Computed values

formula, symmetry, case, method, remark, result, measured
Ag4Fe2O5, "Fddd, no. 70", -, PBE+U, -, mean atomic volume 13.8 Å^3/atom, -
IrCo3, "Pm-3m, no. 221", -, r²SCAN, -, magnetic moment per atom 1.74 μB/atom, -
SiSn, Fm-3m, -, GGA-PBE, -, mean atomic volume 22.6 Å^3/atom, -
NaNiO2, "P63/mmc, no. 194", -, RPBE, -, magnetic moment per atom 0.25 μB/atom, -
cubic BaZrO3, Pm-3m, -0.75% biaxial strain in the (001) plane, GGA-PBE, without LO-TO splitting, ω_max(Γ) 490 cm⁻¹, "unstrained BaZrO3 (cubic perovskite, Pm-3m): highest zone-centre phonon 516 cm⁻¹ (single crystal, infrared reflectivity with Kramers-Kronig analysis)"
ScYGaN3, "Cm, no. 8", on the lattice of ScInGaN3, GGA-PBEsol, -, "theoretical direct gap Eg,dir 2.280 eV", -
Ti3Mo3Co7, "R3m, no. 160", -, MACE-MPA-0 (machine-learned potential), -, shear modulus (VRH average) 65.86 GPa; aggregate Young's modulus Y (VRH) 176.7 GPa; elastic stiffness c11 299.6 GPa; elastic stiffness c12 153.7 GPa; elastic stiffness c13 127.3 GPa; elastic stiffness c33 264.1 GPa, -
InBi, F-43m, -, LDA, -, mean atomic volume 36.8 Å^3/atom, InBi (P4/nmm): volume 29.88 Å³/atom (diffraction)
10H-SiC, "P3m1, no. 156", at 10 GPa, PBE0@PBE, -, theoretical band gap 3.59 eV, "SiC (α (hexagonal), P63mc) at ambient pressure: band gap 3.0 eV"
InGa3Al2P6, "P-4m2, no. 115", "-3% biaxial strain in the (110) plane, other dimensions held", GGA-PBEsol, doubtful, εs 11.7, -
ordered CdS0.75Se0.25, "Cm, no. 8", "-4.5% biaxial strain in the (001) plane, other dimensions held", HSE06@PBE, -, theoretical band gap 1.88 eV, -
Ba3Ti2SnO9, "Cmm2, no. 35", "+2.4% uniaxial strain along [010], other dimensions held", r²SCAN, -, elastic strain energy 6.951 meV per atom; uniaxial tensile stress (negative in compression) 7.170 GPa, -